{"formula": "Zr2Zn", "case": "(100) film, around 8 angstroms thick, outermost zinc swapped out for gold", "xc": "DFT (r2SCAN)", "computed band gap [eV]": 0.00}
{"formula": "hafnium germanate (HfGeO4)", "sg": "Cmmm", "case": "(100) surface plane, slab thickness = 16.5 Å", "xc": "BLYP", "computed band gap [eV]": 0.94}
{"formula": "SiGe (100) surface", "sg": "Pnma", "case": "H-terminated 13.1 Å slab", "xc": "hybrid DFT (HSE06)", "computed band gap [eV]": 1.23, "experiment": "Si0.5Ge0.5 (alloy, amorphous): optical gap = 1.43 eV (film, hydrogenated a-Si,Ge:H, about 50 at.% Ge, magnetron sputtered, Tauc plot)"}
{"formula": "RuNi", "case": "(100) film, parent-cubic {111} orientation, thickness of about 8 Å, with replacement of the outermost nickel by copper", "xc": "DFT (LDA)", "computed band gap [eV]": 0.00}
{"formula": "Ti2HfCN2 (10-10) surface", "sg": "P-3m1", "case": "slab thickness = 8.0 Å", "xc": "DFT (LDA)", "computed band gap [eV]": 0.00}
{"formula": "La2SeO6", "sg": "C2/c", "xc": "r2SCAN+rVV10", "computed band gap [eV]": 3.79}
{"formula": "metacinnabar (mercury sulfide)", "xc": "PBE0", "computed band gap [eV]": 0.00, "experiment": "HgS (F-43m): optical gap = 0.54 eV (film, absorption edge from transmission and reflection)"}
{"formula": "rutile tin dioxide", "xc": "HSE06@PBE", "computed band gap [eV]": 2.83, "experiment": "optical gap = 3.63 eV (powder, diffuse reflectance)"}
{"formula": "monoclinic chromium(III) chloride", "case": "sheet, number of layers: 2", "xc": "HSE03", "computed band gap [eV]": 3.62, "experiment": "CrCl3 (C2/m): band gap = 2.68 eV (film, 1 layer, 4.3 K, scanning tunnelling spectroscopy)"}
{"formula": "lithium cobalt oxide (LiCoO2)", "sg": "P6_3mc", "case": "(11-20) surface plane, slab thickness = 5.7 Å", "xc": "DFT-PBE", "computed band gap [eV]": 0.00}
{"formula": "Na4SnS4", "sg": "P-421c", "case": "(001) surface, 13.9 Å film", "xc": "HSE06@PBE", "computed band gap [eV]": 3.11, "experiment": "bulk Na4SnS4 (tetragonal, second modification): band gap = 3.25 eV"}
{"formula": "TaRuNiAl", "sg": "P4mm", "case": "(110) surface, 6.4 Å film", "xc": "DFT-PBE", "computed band gap [eV]": 0.00}